Simulation summary

According to r2SCAN, Ba<sub>6</sub>SrCa<sub>5</sub> (Cmmm, #65) has an E<sub>form</sub> of 0.01 eV per atom.
According to r2SCAN, Sc3SeS3 (I4132) has an E<sub>form</sub> of -2.11 eV per atom.
According to r2SCAN, Rh<sub>3</sub>Au<sub>2</sub>In<sub>8</sub> (Cmmm, #65) has an E<sub>form</sub> of -0.39 eV per atom.
According to r2SCAN, La<sub>5</sub>Ge<sub>3</sub> (P6<sub>3</sub>/mcm, #193) has an E<sub>form</sub> of -0.81 eV per atom.
At the r2SCAN level, Y3Zn2Si3 (Cmcm) shows an E<sub>form</sub> of -0.68 eV per atom.
At the r2SCAN+U level, Cs<sub>3</sub>K<sub>2</sub>NpF<sub>9</sub> (P-3m1, #164) shows an E<sub>form</sub> of -3.30 eV per atom.
According to r2SCAN, LaRhPdSnAs (P4/nmm) has an E<sub>form</sub> of -0.98 eV per atom.
At the r2SCAN+rVV10 level, Fr2Se2O5 (Cm) shows an E<sub>form</sub> of -1.35 eV per atom.
According to r2SCAN+rVV10, RbNa2NpBr6 (R3) has an E<sub>form</sub> of -1.86 eV per atom.
According to r2SCAN, RbNa2Si17 (Fd-3m) has an E<sub>form</sub> of -0.04 eV per atom.
At the r2SCAN level, ordered TiPdCuGa<sub>0.5</sub>Al<sub>0.5</sub> (P-4m2, #115) shows an E<sub>form</sub> of -0.53 eV per atom.
At the r2SCAN level, LiGe<sub>2</sub>O<sub>2</sub>(AsO<sub>4</sub>) (C2/c, #15) shows an E<sub>form</sub> of -1.74 eV per atom.
At the r2SCAN+rVV10 level, PbHgO (P4/nmm) shows an E<sub>form</sub> of -0.82 eV per atom.
According to r2SCAN+U, Ba<sub>3</sub>GdFe<sub>2</sub>O<sub>9</sub> (P3m1, #156) has an E<sub>form</sub> of -2.52 eV per atom.
According to r2SCAN+rVV10, ordered NbSe<sub>0.5</sub>S<sub>1.5</sub> (P3m1, #156) has an E<sub>form</sub> of -1.17 eV per atom.
According to r2SCAN+rVV10, La<sub>8</sub>Sb<sub>3</sub>PTe<sub>4</sub> (R-3m, #166) has an E<sub>form</sub> of -1.76 eV per atom.
According to r2SCAN, barium tetrafluoroborate (Ba(BF<sub>4</sub>)<sub>2</sub>) (C2/m, #12) has an E<sub>form</sub> of -3.50 eV per atom.
According to r2SCAN, LiMgPd<sub>4</sub>Sn<sub>2</sub> (R-3m, #166) has an E<sub>form</sub> of -0.65 eV per atom.
At the r2SCAN level, La2Mg16In (R3m) shows an E<sub>form</sub> of -0.13 eV per atom.
At the r2SCAN+rVV10 level, C<sub>12</sub>H<sub>17</sub>ClFNO (P2<sub>1</sub>, #4) shows an E<sub>form</sub> of -0.28 eV per atom.
At the r2SCAN level, MnRhAs<sub>2</sub> (P-3m1, #164) shows an E<sub>form</sub> of -0.46 eV per atom.
According to r2SCAN, magnesium metavanadate (MgV<sub>2</sub>O<sub>6</sub>) (Amm2, #38) has an E<sub>form</sub> of -2.60 eV per atom. Experiment gives MgV2O6 (C2/m) a formation enthalpy of -2.534 eV/atom (298 K, Kubaschewski's thermochemical tables).
According to r2SCAN+U, Cs2SrPuCl6 (Pmmn) has an E<sub>form</sub> of -2.44 eV per atom.
At the r2SCAN+rVV10 level, NdScSb (I4/mmm, #139) shows an E<sub>form</sub> of -1.04 eV per atom.